Computed values

PBEsol gives trigonal Ti-Ta-Zn compound Ti₃TaZn₂ [P3̄m1] a bulk elastic modulus of 137 GPa.
PBEsol predicts that MgCd2Bi2 [P-3m1] has a mean atomic volume of 28 A^3/atom.
MACE-MPA-0 (machine-learned potential) gives trigonal Cs₂PSbSn₂ [P3m1] (remark: without LO-TO splitting) a highest-frequency Γ mode without LO–TO splitting of 230 cm^-1.
In experiments on unstrained Cu2Se4SnZn (I-4), the highest zone-centre phonon is 236 cm⁻¹ (powder, Raman). PBEsol gives kesterite-type Cu₂Se₄SnZn (biaxially strained by +2% in the (001) plane) (remark: without LO-TO splitting) a highest-frequency Γ mode without LO–TO splitting of 215 cm^-1.
r²SCAN predicts that TiIrCoAl [F-43m] (at 8 GPa) has a magnetic moment of 0.2 Bohr magnetons per atom.
PBEsol predicts that Cs2ZnTiTe4 [I-42m] has an enthalpy of formation of -0.7 eV/atom.
HSE06 gives tetragonal CuN₂P [I4̄2d] (uniaxial strain ε = +2.25% along [110]) a computed bandgap energy of 3.3 eV.
When unstrained CV (NaCl type, Fm-3m) is measured, the band gap is 0 eV (a metal, no gap). r²SCAN gives rock-salt CV (under +2.25% shear between [110] and [001]) a computed bandgap energy of 0.0 eV.
vdW-DF-cx gives triclinic tin lead gold chloride SnPbAuCl₇ [P1] a computed bandgap energy of 1.3 eV.
HSE06 predicts that InGa2AlP4 [P-4m2] (-0.5% biaxial strain in the (001) plane) has a computed bandgap energy of 2.2 eV.
PBEsol predicts that cubic Zr-Rh compound ZrRh₂ [Fd3̄m] (lattice fixed to that of ZrCo₂) has a DOS near EF (about ±0.2 eV) of 0.845 states/eV per atom.
HSE06 predicts that Sn2Sb2Se5 [Cm] has a mean atomic volume of 29 A^3/atom.
LDA predicts that orthorhombic Ta-Pd compound TaPd₂ [Immm] has a DOS near EF (about ±0.2 eV) of 0.591 states/eV per atom and an average vF of 5.110 10⁵ m/s.
r²SCAN gives hexagonal AsSc₂Se [P6₃/mmc] (lattice fixed to that of Sc₂AsTe) a DOS near EF (about ±0.2 eV) of 0.562 states/eV per atom.
PET-OMAD-S (machine-learned potential) gives rhombohedral Al₅As₆In₂P [R3m] (remark: without LO-TO splitting) a highest-frequency Γ mode without LO–TO splitting of 427 cm^-1.
SevenNet-0 (machine-learned potential) gives monoclinic Zr-Ag-Ga compound ZrAgGa [C2/m] (remark: without LO-TO splitting) a highest-frequency Γ mode without LO–TO splitting of 238 cm^-1.
PBEsol gives CsNaS [R-3m] a bulk elastic modulus of 14 GPa.
r²SCAN+D3(BJ)-ATM predicts that tetragonal zinc indium aluminum sulfide ZnInAlS₄ [I4̄] (remark: doubtful: it includes the strain energy of another functional's geometry) has an enthalpy of formation of -1.1 eV/atom.
As measured, unstrained MnCo2Sn (L2_1, Fm-3m) has an ordered moment of 3.6 μB (for Mn). LDA predicts that MnCo2Sn [Fm-3m] (+1.12% shear strain between [110] and [001]) has a DOS near EF (about ±0.2 eV) of 0.344 states/eV per atom, an average vF of 5.026 10⁵ m/s, a spin polarization near the Fermi level of 67.65 %, a largest local spin magnetic moment μ_spin of 2.994 μB, an E_strained − E_unstrained of 0.593 meV/atom and a shear stress σs of 1.356 GPa.
r²SCAN predicts that CdZn4O5 [C2/m] has an effective mass of electrons of 0.19 m₀.
PET-OMat-S (machine-learned potential) gives triclinic GaIn₃S₄Te₂ [P1] a bulk elastic modulus of 18 GPa.
LDA predicts that tetragonal indium aluminum gallium sulfide In₂AlGaS₄ [I4̄2m] (remark: doubtful: it includes the strain energy of another functional's geometry) has an enthalpy of formation of -0.8 eV/atom.
r²SCAN gives orthorhombic B₄P₃Sb [Amm2] (uniaxial strain ε = +1.5% along [001]) a longest Sb–neighbour distance in the first coordination sphere of 2.196 Å and a ⟨ε⊥⟩ of -0.264 %.
PET-OMAD-S (machine-learned potential) gives cubic BC₄CuN₄ [P4̄3m] a mean atomic volume of 15 A^3/atom.
HSE06 gives rhombohedral titanium vanadium carbide TiV₅C₃ [R3] a mean atomic volume of 11 A^3/atom.
rVV10 predicts that trigonal Ga₅In₃S₃Se₅ [P3m1] (biaxially strained by +1.5% in the (0001) plane) has a wavenumber of the lowest-lying optical phonon at the Brillouin zone centre (negative if imaginary) of 13.67 cm^-1.
rev-vdW-DF2 predicts that hexagonal Zr-Pt-Ga compound ZrPtGa [P6₃/mmc] has a DOS near EF (about ±0.2 eV) of 0.541 states/eV per atom.
PBEsol gives LiNbIrIn [F-43m] (remark: doubtful) a relative permittivity εr (electronic contribution, averaged over directions) of 25.20 and a polarization-averaged long-wavelength refractive index of 5.020.
SevenNet-l3i5 (machine-learned potential) gives monoclinic Cu₂HgSeSiTe₃ [Cm] an enthalpy of formation of -0.2 eV/atom.
r²SCAN predicts that tetragonal Y-Zn-Al compound Y₂ZnAl [P4/mmm] (remark: doubtful: two programs disagree under PBEsol) has an electrical resistivity at 300 K of 34 micro-ohm cm.
r²SCAN predicts that LuNiSiN [P4/nmm] has an enthalpy of formation of -1.2 eV/atom.
GLLB-SC predicts that rock-salt BaTe [Fm3̄m] has a computed minimum direct band gap of 3.642 eV.